{"formula": "orthorhombic antimony selenide", "sg": "Pnma", "expt.": "volume 27.09 Å³/atom (diffraction)", "xc": "MACE-MPA-0+D3(BJ) (machine-learned potential)", "volume [Å³/atom]": 27}
{"formula": "orthorhombic ZrCa2GeO6", "sg": "Amm2", "xc": "r²SCAN+rVV10", "hole mass (harmonic mean over directions) [m_e]": 1.686}
{"formula": "rhombohedral Al4PAs3", "sg": "R3m", "xc": "GFN1-xTB (tight binding)", "elastic constant C44 [GPa]": 25.77, "Poisson's ratio (Hill average)": 0.306, "Vickers hardness (empirical estimate) [GPa]": 4.553, "longitudinal speed of sound in a polycrystal [km/s]": 5.555, "transverse speed of sound in a polycrystal [km/s]": 2.935, "elastic Debye temperature [K]": 350.9}
{"formula": "tetragonal Al3P2As", "sg": "I-4m2", "case": "cell parameters taken from Ga3P2As", "xc": "GW (G₀W₀@PBE)", "calculated smallest direct gap [eV]": 2.545}
{"formula": "Al4HfGeSi2O14", "sg": "Cm", "xc": "DFT-PBEsol", "volume [Å³/atom]": 11}
{"formula": "A-lanthanum oxide", "case": "uniaxial [0001] strain of +1%", "expt.": "unstrained La2O3 (P-3m1): electronic permittivity 4 (refractive index squared), refractive index 2.03 (at 589 nm, only one index listed)", "xc": "DFT-PBE", "lowest optical phonon at the zone centre (negative if imaginary) [cm⁻¹]": 96.21, "mean electronic relative permittivity": 4.739, "long-wavelength refractive index (mean over directions)": 2.177, "birefringence (extraordinary less ordinary index)": -0.035}
{"formula": "hexagonal Ga2Mn3Lu3Si", "sg": "P-6", "case": "under biaxial strain of -2% in the (0001) plane", "xc": "DFT-PBEsol", "density of states within about 0.2 eV of the Fermi level [states/eV per atom]": 0.899, "spin polarisation near the Fermi level [%]": -33.15, "largest spin moment on one atom [μB]": 2.470, "energy relative to the unstrained cell [meV/atom]": 5.185, "mean in-plane stress, positive in tension [GPa]": -2.471}
{"formula": "orthorhombic lead metastannate", "sg": "Amm2", "expt.": "PbSnO3 (Fd-3m): volume 15.39 Å³/atom (diffraction)", "xc": "vdW-DF-cx", "volume [Å³/atom]": 14}
{"formula": "monoclinic SnTaS2Se2", "sg": "C2/m", "xc": "PBE+D3(BJ)", "energy of formation [eV/atom]": -0.7}
{"formula": "monoclinic Zn4CdMgO6", "sg": "Cm", "case": "ε = -2.4% along [010], all other strain components zero", "xc": "PBE+D3(BJ)", "calculated band gap [eV]": 0.7}
{"formula": "orthorhombic SnFeCu2", "sg": "Amm2", "case": "at a pressure of 4 GPa", "xc": "DFT-PBE", "lattice constant a [Å]": 4.360, "lattice constant b [Å]": 5.366, "lattice constant c [Å]": 9.505, "density [g/cm³]": 9.011, "mean distance to the nearest neighbour [Å]": 2.592, "shortest distance from Cu to its first shell of neighbours [Å]": 2.506}
{"formula": "InHF2", "sg": "P4/mmm", "case": "-2.4% biaxial strain in the (001) plane", "xc": "PET-OMAD-S+D3(BJ) (machine-learned potential)", "volume [Å³/atom]": 15}
{"formula": "tetragonal AlBN2", "sg": "P-4m2", "xc": "PBEsol+D3", "volume [Å³/atom]": 8}
{"formula": "orthorhombic ZnBe3O4", "sg": "Amm2", "case": "uniaxial [010] strain of +0.75%", "xc": "HSE06@PBE", "calculated smallest direct gap [eV]": 5.440}
{"formula": "monoclinic NbTaY2O8", "sg": "C2", "case": "uniaxial [100] strain of +2.4%", "xc": "MACE-MPA-0 (machine-learned potential)", "energy relative to the unstrained cell [meV/atom]": 2.916, "uniaxial stress, positive in tension [GPa]": 2.629}
{"formula": "rhombohedral PbSrF4", "sg": "R-3m", "case": "under biaxial strain of -2% in the (0001) plane", "xc": "DFT-PBE", "lattice constant a [Å]": 4.113, "lattice constant c [Å]": 20.95, "density [g/cm³]": 6.019, "mean distance to the nearest neighbour [Å]": 2.539, "shortest distance from Sr to its first shell of neighbours [Å]": 2.526, "longest distance from Sr to its first shell of neighbours [Å]": 2.558}